Computed values

ordered Ge₀.₀₆₂₅Si₀.₉₃₇₅C [Pm] by HSE -> calculated band gap 2.98 eV
BaHfN₂ [P2₁/c], (100) surface plane by HSE06, as a correction to r2SCAN+rVV10 -> ionisation energy by HSE06 2.21 eV, electron affinity by HSE06 at the most stable face -0.37 eV
TlAgSi2O6 [C2/c] by HSE -> calculated band gap 2.40 eV
β-MgCl₂ [P3̄m1] by r2SCAN+rVV10 -> volume 22.1 Å³/atom; vs expt.: volume 22.68 Å³/atom (diffraction)
La₂Th₃O [C2/m] by r²SCAN -> density 9.52 g/cm³, energy above competing phases 126 meV/atom, cohesive energy 5.68 eV/atom, states at Fermi level 0.99 per eV per atom
HfTaC [P3m1] by r²SCAN -> density 13.79 g/cm³, energy above competing phases 78 meV/atom, cohesive energy 7.99 eV/atom, states at Fermi level 0.77 per eV per atom
SrCa₅W₂O₁₂ [R3] by HSE -> electronic permittivity 3.68, lowest optical vibration at Γ 89 cm⁻¹, highest vibration at Γ, with the longitudinal shift 839 cm⁻¹
NaMgSF [Pnma] by r²SCAN -> net moment 0.00 μB/atom
Mg24CrV5O30 [C2/m] by r2SCAN+U -> density 3.99 g/cm³, energy above competing phases 31 meV/atom
YInN₂ [P3m1] by HSE -> calculated band gap 1.92 eV
Na₃CaMg₅Al₃P₈ [P1] by r²SCAN -> bulk modulus 52 GPa
CaSc7In8Te16 [C2/m] by r2SCAN+rVV10 -> energy of formation -0.99 eV/atom